Simulation summary

When Ca3SiO (Pnma) (at 1.5 GPa) is calculated with GW (G₀W₀@HSE06), the calculated Eg^dir is 0.913 eV. Experimentally, Ca3SiO (Pnma) at ambient pressure has a band gap of 0.87 eV (powder, diffuse reflectance).
We ran evGW@r2SCAN on monoclinic Ge1 S2 (No. 14) (on the lattice of SiS2) and found that its calculated Eg^dir is 3.908 eV.